Computed values

r²SCAN run on LT-ZrMo₂O₈, [010] axis strained uniaxially by +1% finished: V/N = 18.2 A^3/atom [measured: unstrained ZrMo2O8 (Pmn21): volume 17.87 Å³/atom (diffraction)]
r2SCAN+rVV10 run on CsIn₄I₅ (space group I4/m, #87) finished: average electron effective mass = 0.44 mₑ
HSE06 run on Rb₂AuBr (space group Cmcm, #63), lattice fixed to that of Rb₂AuCl finished: mean distance to the closest neighbouring atom = 3.264 Å, mean distance d_avg of the 6 nearest atoms from the Br site = 3.394 Å
PBEsol+DMFT run on NiFe (space group C2/m, #12) finished: largest paramagnetic-state d-shell local moment at long times = 2.081 μB, largest instantaneous d-shell magnetic moment = 2.501 μB
PBEsol run on RuAl₂ (space group Fddd, #70), at a pressure of 4 GPa finished: VRH shear modulus G = 117.5 GPa, E_Hill = 294.1 GPa, isotropic Poisson ratio (VRH) = 0.252, longitudinal sound velocity v_l (polycrystalline) = 7.440 km/s, polycrystalline shear wave velocity = 4.286 km/s, elastic Debye temperature θ_D = 596.3 K [measured: RuAl2 (orthorhombic TiSi2 type, Fddd) at ambient pressure: Debye temperature 520 K (ceramic, from elastic constants, ultrasonic pulse echo)]
PBEsol run on CsPbI₃ (space group I4/mcm, #140) finished: calculated band gap = 1.34 eV
PBEsol run on Hf₂ZrTiO₈ (space group I4̄2m, #121) (remark: without LO-TO splitting) finished: top zone-centre optical mode = 732 cm⁻¹
PBEsol run on Mg₂HgZnS₄ (space group P4̄m2, #115) finished: V/N = 22.3 A^3/atom
SOGGA11 run on B₃N₂P (space group Imm2, #44) finished: lowest zone-center optical phonon frequency (negative if imaginary) = 346.7 cm⁻¹
OFR2 run on TiAgInSn (space group Pmmm, #47), lattice fixed to that of ZrAgInSn finished: mean density of states in a window of roughly ±0.2 eV centred on E_F = 0.523 states/eV per atom, mean Fermi velocity ⟨v_F⟩ = 4.371 10⁵ m/s
AM05 run on CrB-type VB (space group Cmcm, #63), (100) in-plane biaxial strain of +2.4% (remark: without LO-TO splitting) finished: top zone-centre optical mode = 753 cm⁻¹
LDA run on Sc₃Br₂ClI₆ (space group Cm, #8) (remark: doubtful: it includes the strain energy of another functional's geometry) finished: ScBrI₂–ScClI₂ mixing energy (Cm endmembers as reference) = 0.052 meV atom⁻¹
r²SCAN run on Na₂AlGaTe₄ (space group I4̄2m, #121) finished: calculated band gap = 1.07 eV
PBEsol run on Ag, [110] axis strained uniaxially by -2% finished: V/N = 16.6 A^3/atom [measured: unstrained Ag (Fm-3m): volume 16.87 Å³/atom (diffraction)]
PBEsol run on LiCaZnF₆ (space group P312, #149), lattice fixed to that of LiSrZnF₆ finished: lowest zone-center optical phonon frequency (negative if imaginary) = 119.1 cm⁻¹
HSE06+D3(BJ) run on In₄TeSe₂S (space group Cm, #8) (remark: without LO-TO splitting) finished: top zone-centre optical mode = 283 cm⁻¹
Stillinger-Weber (force field) run on Cd₄ZnTe₅ (space group I4̄m2, #119) (remark: without LO-TO splitting) finished: top zone-centre optical mode = 257 cm⁻¹
r²SCAN run on In₂AlGaSe₆ (space group P1, #1), at a pressure of 6 GPa finished: static k value = 10.6
PET-OMAD-S (machine-learned potential) run on β-Ga₂O₃ (space group C2/m, #12), (001) in-plane biaxial strain of -4.5% finished: V/N = 10.0 A^3/atom [measured: unstrained Ga2O3 (C2/m): volume 10.44 Å³/atom (273 K, diffraction)]
GW (G₀W₀@r2SCAN) run on Cd₅MgS₅Se (space group P3m1, #156) finished: calculated band gap = 2.47 eV
PBEsol run on TiRu₃C (space group Pm3̄m, #221) finished: ρ(300 K) = 15.1 uOhm cm
MACE-MPA-0 (machine-learned potential) run on PbB₂GeO₆ (space group R3̄, #148) finished: V/N = 11.4 A^3/atom
r²SCAN run on CuAgIn4 (space group P4/mmm) finished: theoretical density = 7.805 g/cm3, mean distance to the closest neighbouring atom = 2.760 Å, length of lattice vector a = 4.523 Å, lattice parameter c = 6.559 Å, mean distance d_avg of the 8 nearest atoms from the Cu site = 2.742 Å
vdW-DF3-opt1 run on layered LiMoO₂ (space group R3̄m, #166), at a pressure of 6 GPa finished: V/N = 8.6 A^3/atom
rev-vdW-DF2 run on HfTiO₄ (space group I4₁md, #109) finished: V/N = 11.5 A^3/atom
r²SCAN run on Ag₂LiRhH₆ (space group P3̄m1, #164) finished: static k value = 10.6
PBEsol run on SrSnSeO₆ (space group P312, #149), lattice fixed to that of SrSnTeO₆ finished: static k value = 12.1
PBEsol run on Ni₃Ag₃O₄ (space group R3̄m, #166) (remark: doubtful; without LO-TO splitting) finished: top zone-centre optical mode = 696 cm⁻¹
PBEsol run on L12 Ni₃In, [110] axis strained uniaxially by -1% finished: mean density of states in a window of roughly ±0.2 eV centred on E_F = 1.034 states/eV per atom, mean Fermi velocity ⟨v_F⟩ = 2.310 10⁵ m/s, spin polarization P close to the Fermi level = -45.85 %, maximum local spin moment = 0.250 μB, strain energy E_s = 0.825 meV atom⁻¹, uniaxial stress (+ tensile, − compressive) = -2.105 GPa
vdW-DF-C09 run on BaAgAuF₆ (space group C2, #5), shear strain of +6.75% between the [001] and [010] directions (remark: doubtful: the gap is so narrow that the bands may be crossed or inverted) finished: calculated band gap = 0.08 eV
LDA run on HfTi2Sn (space group Pmmm) finished: V/N = 18.1 A^3/atom
PET-OMat-S (machine-learned potential) run on MgZrRu4 (space group F-43m) finished: V/N = 16.3 A^3/atom